Calculations on HfAu2Cu in P4/mmm with PET-OMat-S (machine-learned potential) yield an energy of formation of -0.33 eV/atom.
With HSE06, we obtain for InGa5Sb6 in R3 (-2% biaxial strain in the (0001) plane) a volume of 28.9 Å³/atom.
With r2SCAN+D3(BJ), we obtain for BNbO4 in F-43m, #216 ((001) biaxial strain, ε = +2%) (remark: without LO-TO splitting) a top optical phonon of 1120 cm-1.
With WC, we obtain for TiNb2N in P4/nmm, #129 a density of states within about 0.2 eV of the Fermi level of 0.755 states/eV per atom.
Calculations on HfIrPtNi in Pmmm, #47 (keeping the TiIrPtNi lattice) with r2SCAN yield a mean distance to the nearest neighbour of 2.641 Å and a mean distance from the Hf site to its 12 nearest neighbours of 2.683 Å.
With PBEsol, we obtain for TlIn4IBr4 in Imm2, #44 a highest zone-centre vibration of the computed cell of 102.5 cm⁻¹ and an energy of mixing from TlIn4I5 and TlIn4Br5 in the Immm structure of 4.092 meV/atom.
With BEEF-vdW, we obtain for BaPt2As in I-42d, #122 (at 0.5 GPa) (remark: doubtful) a density of states within about 0.2 eV of the Fermi level of 0.310 states/eV per atom.
Calculations on CaSnO3 in Imma, #74 with PBEsol (remark: without LO-TO splitting) yield a top optical phonon of 720 cm-1.
Calculations on InAlBSb3 in P3m1 with MACE-MPA-0 (machine-learned potential) yield a volume of 27.9 Å³/atom.
Calculations on Sr2YScAg2Se6 in Cm, #8 with HSE06 yield a calculated band gap of 1.31 eV.
With mBEEF, we obtain for Na2Li2PtO4 in C2/m (remark: doubtful: the cell isn't fully relaxed) a mean electron mass of 2.08 m_e.
With r2SCAN, we obtain for SrMgGaAl2 in Imm2 an electron-phonon coupling constant λ of 0.230 and an electrons' mean free path at 300 K of 17.27 nm.
Calculations on Nb2CN in Pmmn, #59 with PET-MAD-S 1.6 (machine-learned potential) yield an energy of formation of -0.94 eV/atom.
Calculations on half-Heusler MgPtSb in F-43m, #216 ((110) biaxial strain, ε = +1%) with PET-OMat-S (machine-learned potential) yield an energy relative to the unstrained cell of 1.336 meV/atom and a mean in-plane stress, positive in tension of 0.998 GPa.
Calculations on ZrTi3B4 in Pmm2, #25 with PBEsol yield a density of states within about 0.2 eV of the Fermi level of 0.689 states/eV per atom, a shear modulus (Hill average) of 167.5 GPa, a Young's modulus (Hill average) of 393.4 GPa, a Poisson's ratio (Hill average) of 0.174, a longitudinal speed of sound in a polycrystal of 9.048 km/s and a transverse speed of sound in a polycrystal of 5.683 km/s.
With PET-OMAD-S (machine-learned potential), we obtain for HfSnSe in P4/nmm, #129 an elastic constant C44 of 37.58 GPa, a Poisson's ratio (Hill average) of 0.291, a longitudinal speed of sound in a polycrystal of 4.175 km/s, a transverse speed of sound in a polycrystal of 2.265 km/s and an elastic Debye temperature of 272.4 K.
With HSEsol, we obtain for GaIn3As4 in P2/m (at 3 GPa) a calculated band gap of 0.00 eV. In the lab, GaIn3As4 (alloy, F-43m) at ambient pressure shows a band gap of 0.57 eV (13 K, photoluminescence).
With AM05, we obtain for geikielite (MgTiO3) ([1-100] axis strained uniaxially by -2.4%) an energy relative to the unstrained cell of 4.729 meV/atom and a uniaxial stress, positive in tension of -6.119 GPa.
Calculations on Cs2PbZn2O4 in C2/m with BLYP yield a hole mass (harmonic mean over directions) of 2.345 m_e.
With HISS, we obtain for Ca3TaO4 in P2/c, #13 (remark: doubtful: a missing or small moment may come from starting with too little spin, or none) a calculated band gap of 0.00 eV.
Calculations on Cs2LiAlCl6 in Fm-3m, #225 with r2SCAN yield a static permittivity of 26.8.
With r2SCAN+D3(BJ), we obtain for P2S3 in Pnma a density of 2.572 g/cm³, a mean distance to the nearest neighbour of 2.140 Å, a lattice constant a of 10.90 Å, a lattice constant b of 3.333 Å, a lattice constant c of 11.24 Å and a mean distance from the P site to its first shell of neighbours of 2.309 Å.
With r2SCAN, we obtain for ZnGeN2 in R3m, #160 (remark: without LO-TO splitting) a top optical phonon of 793 cm-1. Measurements on ZnGeN2 (Pna21) find a highest zone-centre phonon of 785.9 cm⁻¹ (single crystal, polarized micro-Raman).
Calculations on MgYAu2Zn2 in P-3m1, #164 with SCAN+rVV10 yield a calculated band gap of 0.00 eV.